Calculated properties

Experiment gives AlN (F-43m) a smallest direct gap of 5.93 eV (film, spectroscopic ellipsometry). AlN (space group F-43m) (-3% biaxial strain in the (001) plane) was studied in WC, where its computed direct band gap equals 4.204 eV.
Within PBE0, Na3AlP2 (space group Ibam, no. 72) is found to have a computed direct band gap of 2.970 eV.